First-principles data

Task: estimate the PBE result for a nanosheet of SnO (tin oxide) (uniaxial Δa/a$_{0}$ = +4% at fixed transverse dimensions, with a the shortest lattice vector).
Answer: ionization energy 5.12 eV

Task: estimate the LDA result for ordered Ga$_{0.5}$Al$_{0.5}$N (P3m1) (-1.5% isotropic strain within the (11$\bar{2}$0) plane).
Answer: hole mass (harmonic mean over directions) 0.731 m_e, energy relative to the unstrained cell 6.220 meV/atom and mean in-plane stress, positive in tension -6.234 GPa

Q: What does WC give for Se (Pbam)?
A: The computed band gap is 0.00 eV.
Measurements on Se (hexagonal selenium, P3121) find a band gap of 1.8 eV (quoted experimental value).

Task: estimate the r²SCAN result for ordered Cd$_{0.5}$Hg$_{0.5}$S$_{0.5}$Te$_{0.5}$ (Pmm2) (+1% isotropic strain within the (001) plane).
Answer: volume 30.5 Å³ per atom

Q: What does PBEsol give for ordered Zr$_{0.5}$Ti$_{0.5}$Se$_{2}$ (P4/mmm)?
A: The formation energy is -0.88 eV per atom.

Q: What does PBEsol give for ordered W$_{0.75}$Mo$_{0.25}$ (P2/m) (sheared by +4.5% between the [001] and [010] axes) (remark: doubtful: the differences between the cells may be largely numerical noise or rounding)?
A: The density of states within about 0.2 eV of the Fermi level is 0.477 states/eV per atom and the mean Fermi velocity is 7.439 10⁵ m/s.

Q: What does AM05 give for Sc$_{2}$InN$_{3}$ (scandium indium nitride) (I4/mmm)?
A: The computed band gap is 0.45 eV.

Q: What does PBEsol give for VO$_{2}$ (vanadium oxide) (Imma) (magnetic moments reversed on every other (001) plane)?
A: The density is 3.056 g/cm³ and the mean distance to the nearest neighbour is 1.788 Å.
In experiments on VO2 (P21/c), the density is 4.654 g/cm³.